Computed values

Task: estimate the PET-OMAD-S (machine-learned potential) result for YCo$_{2}$Si$_{2}$ (space group I4/mmm).
Answer: bulk modulus B 149 GPa

As measured, unstrained Pt2Si (I4/mmm) has a volume of 15.49 Å³/atom (diffraction).
Q: What does PBEsol give for Pt$_{2}$Si (space group I4/mmm) ((001)-plane biaxial strain: -1%)?
A: The volume is 15 Å^3/atom.

Measurements on unstrained LiI (Fm-3m) find a volume of 27.00 Å³/atom (diffraction).
Task: estimate the PBE result for NaCl-type LiI (uniaxially strained by -2% along [001]).
Answer: volume 27 Å^3/atom

Q: What does r2SCAN give for Sn$_{2}$Cu (space group P$\bar{3}$m1)?
A: The formation energy from the elements is 0.2 eV/atom.